We ran GGA-PBE on lanthanum chromite (LaCrO3) (space group Pnma, #62) (remark: not the ground state) and found that its highest spin moment of any atom is 2.341 μ_B. When LaCrO3 (Pnma) is measured, the ordered moment is 2.8 μB (for Cr, give or take 0.2).
We ran revTPSS on Nb1 Ni3 (space group Pmmn, #59) (ε_biax = +2.4% in the (010) plane, all other strains zero) and found that its electronic density of states near the Fermi level (within about 0.2 eV) is 0.674 states/eV per atom.
We ran HSE06@PBE on MgHf2O5 (space group Cmcm) (at 7.5 GPa) and found that its calculated Eg^dir is 6.687 eV.
We ran GGA-PBEsol on rhombohedral cesium germanium iodide (biaxially strained by -1% in the (11-20) plane) and found that its electron effective mass m* is 0.19 m0.
We ran GGA-PBEsol on a 2D slab of indium(I) iodide (InI) and found that its lowest Γ-point phonon frequency excluding acoustic modes (imaginary reported as negative) is 26.85 cm⁻¹.
When O1 Zr3 (space group R32, #155) is calculated with vdW-DF-cx, the electronic density of states near the Fermi level (within about 0.4 eV) is 0.617 states/eV per atom.
When Pt1 W3 (space group Pm-3m, #221) is calculated with GGA-PBEsol, the ρ_calc is 20.11 g/cm^3, the average nearest-neighbor distance ⟨dNN⟩ is 2.793 angstrom, the lattice parameter along the a axis is 3.950 angstrom and the mean bond length between the W site and its 12 nearest neighbours is 2.793 angstrom.
When Mn2 P1 Sb1 Se6 (space group R3, #146) (biaxially strained by +2.4% in the (0001) plane) is calculated with DFT-LDA, the electronic density of states near the Fermi level (within about 0.2 eV) is 0.449 states/eV per atom, the spin polarization near the Fermi level is 60.59 % and the highest spin moment of any atom is 3.830 μ_B.
When ordered W0.5Mo0.5Si2 (space group P2, #3) (biaxially strained by +1.5% in the (001) plane) is calculated with PET-OMat-S (machine-learned potential), the V/N is 13.8 Å³ per atom.
When ordered GaP0.125As0.75Sb0.125 (space group Pmm2, #25) (biaxially strained by +2% in the (001) plane) is calculated with HSE06@PBE, the calculated Eg^dir is 0.831 eV.
We ran PET-OMat-S (machine-learned potential) on open-framework silicon (Si24) and found that its polycrystalline shear wave velocity is 4.622 km/s and its θD^el is 545.0 K. When Si (Fd-3m) is measured, the transverse speed of sound is 5.84 km/s and the Debye temperature is 645 K (compiled low-temperature limit).
When Au2 Pb1 Se4 Zr1 (space group Imm2, #44) is calculated with GGA-PBE, the heat of formation is -0.40 eV atom⁻¹.
When ordered In0.75Ga0.25S (space group Cm, #8) is calculated with PBE+D3(BJ), the electron effective mass m* is 0.16 m0.
We ran GGA-PBEsol on Cd1 Fe1 O1 Te1 (space group Cmmm, #65) and found that its V/N is 17.8 Å³ per atom.
When NbW3O8 (space group Cmmm) is calculated with GGA-PBEsol, the calculated band-gap energy is 0.00 eV.
When ordered NbAs0.5P0.5 (space group Imm2, #44) (+1.5% strain along [001], no Poisson relaxation) is calculated with GGA-PBEsol (remark: doubtful), the electronic density of states near the Fermi level (within about 0.2 eV) is 0.184 states/eV per atom.